* tetragonal thallium indium diselenide (I4/mcm, no. 140), on the r2SCAN+rVV10 structure: PBE0 computed Eg 1.71 eV; vs experiment: band gap 1.2 eV (indirect)
* marcasite-type FeSe2 (Pnnm): r2SCAN+D4 average volume per atom 16.3 Å^3/atom; vs experiment: volume 16.52 Å³/atom (198 K, diffraction)
* orthorhombic gadolinium orthoferrite: r2SCAN+rVV10 a-axis lattice constant 5.602 Å, b-axis lattice constant 7.632 Å, unit-cell edge length c 5.316 Å; vs experiment: a = 5.596, b = 7.656, c = 5.335 Å (powder XRD, on the paper's own axes)
* CeCoIn₅ (P4/mmm, no. 123): r2SCAN+D4 (remark: in its own antiferromagnetic order) net spin moment 0.00 μ_B/atom
* tetragonal BiOCl (P4/nmm): revPBE (remark: it relaxed far from the starting structure; the highest of several in any direction) LO(Γ) frequency 503 1/cm
* ZnBr2 (I41/acd): r2SCAN0 formation enthalpy -1.16 eV per atom; vs experiment: formation enthalpy -328.7 kJ/mol (298 K)
* LiAlSi₂O₆ (C2/c, no. 15): r2SCAN meta-GGA average volume per atom 9.7 Å^3/atom; vs experiment: volume 9.73 Å³/atom (297 K, diffraction)
* zinc-blende aluminum antimonide: rVV10 a-axis lattice constant 6.250 Å; vs experiment: a = 6.135 Å (zinc blende)
* LuNi (Pnma, no. 62): vdW-DF-cx formation enthalpy -0.50 eV per atom; vs experiment: formation enthalpy -95 kJ/mol (give or take 0.023, by high-temperature direct synthesis calorimetry)
* perovskite KMgF3 (Pm-3m): PBEsol, at 300 K with vibrations, on the crystal relaxed again in that average volume per atom 13.0 Å^3/atom; vs experiment: volume 12.70 Å³/atom (diffraction)
* KBaB₅O₉ (P2₁/c, no. 14), on the r2SCAN structure: an optimally tuned hybrid with spin-orbit coupling computed Eg 8.81 eV
* B1 rubidium hydride: MS2 a-axis lattice constant 5.973 Å; vs experiment: a = 6.052 Å (rock-salt)